When Se (P3221) is measured, the volume is 27.10 Å³/atom (diffraction). PBE+D3(BJ) gives gray Se (remark: doubtful: it relaxed to a cell whose proportions differ from the given one's by over 8%) an average volume per atom of 24.4 Å³ per atom.

DFT (PBE) gives Mo6SbSe8 [R-3] (constrained to the Mo6SbS8 lattice) a density of electronic states g(E) within roughly 0.4 eV on either side of the Fermi level of 0.354 states/eV per atom.